Ca2Pr4Zn3 (I4/mmm, no. 139)
functional: DFT (r2SCAN)
remark: 4f moments left out; the magnetic order is undecided
maximum magnetic moment on an individual atom: 0.22 Bohr magnetons
magnetization: 0.00 T
abs(P(EF)): 0.00 %
energy of the lowest non-ferromagnetic order relative to the ferromagnetic state: -8 meV per magnetic atom

Al2WCl2 (I4/mmm)
functional: DFT (r2SCAN)
remark: the magnetic order is undecided
maximum magnetic moment on an individual atom: 0.43 Bohr magnetons
magnetization: 0.00 T
abs(P(EF)): 0.00 %

CeHfAsO6 (P312, no. 149)
functional: DFT (r2SCAN)
remark: the magnetic order is undecided
maximum magnetic moment on an individual atom: 0.96 Bohr magnetons
magnetization: 0.10 T
energy of the lowest non-ferromagnetic order relative to the ferromagnetic state: 0.0 meV per magnetic atom

Ta2W2FeB4 (C2/m, no. 12)
functional: DFT (r2SCAN)
maximum magnetic moment on an individual atom: 1.88 Bohr magnetons
magnetization: 0.23 T
abs(P(EF)): 25 %
energy of the lowest non-ferromagnetic order relative to the ferromagnetic state: 7 meV per magnetic atom

USiO4 (I41/amd, no. 141)
functional: r2SCAN+U
maximum magnetic moment on an individual atom: 1.69 Bohr magnetons
magnetization: 0.00 T
energy of the lowest non-ferromagnetic order relative to the ferromagnetic state: -6 meV per magnetic atom

La2Co2O5 (Pnma, no. 62)
functional: r2SCAN+U
maximum magnetic moment on an individual atom: 2.51 Bohr magnetons
magnetization: 0.00 T
energy of the lowest non-ferromagnetic order relative to the ferromagnetic state: -56 meV per magnetic atom

CrTiO2N (Cc, no. 9)
functional: DFT (r2SCAN)
maximum magnetic moment on an individual atom: 2.30 Bohr magnetons
magnetization: 0.00 T
energy of the lowest non-ferromagnetic order relative to the ferromagnetic state: -10 meV per magnetic atom

Ce2O2Te (I4/mmm, no. 139)
functional: DFT (r2SCAN)
maximum magnetic moment on an individual atom: 0.92 Bohr magnetons
magnetization: 0.22 T
energy of the lowest non-ferromagnetic order relative to the ferromagnetic state: 2 meV per magnetic atom

Fe4CoNi (P4/mmm)
functional: DFT (r2SCAN)
maximum magnetic moment on an individual atom: 3.00 Bohr magnetons
magnetization: 2.37 T
abs(P(EF)): 68 %
energy of the lowest non-ferromagnetic order relative to the ferromagnetic state: 32 meV per magnetic atom

LiMo3N4 (Pc, no. 7)
functional: DFT (r2SCAN)
maximum magnetic moment on an individual atom: 0.74 Bohr magnetons
magnetization: 0.00 T
energy of the lowest non-ferromagnetic order relative to the ferromagnetic state: -77 meV per magnetic atom

Cu3Ni2VO6 (C2/m, no. 12)
functional: DFT (r2SCAN)
maximum magnetic moment on an individual atom: 1.54 Bohr magnetons
magnetization: 0.36 T
abs(P(EF)): 100 %
energy of the lowest non-ferromagnetic order relative to the ferromagnetic state: 4 meV per magnetic atom

FeF3 (Fd-3m, no. 227)
functional: r2SCAN+U
maximum magnetic moment on an individual atom: 4.10 Bohr magnetons
magnetization: 0.00 T
energy of the lowest non-ferromagnetic order relative to the ferromagnetic state: -84 meV per magnetic atom
experimental value: ordered moment 3.32 μB (for Fe, by neutron scattering); FeF3 (R-3c): saturation magnetisation 0.004 T (300 K, weak ferromagnetic moment)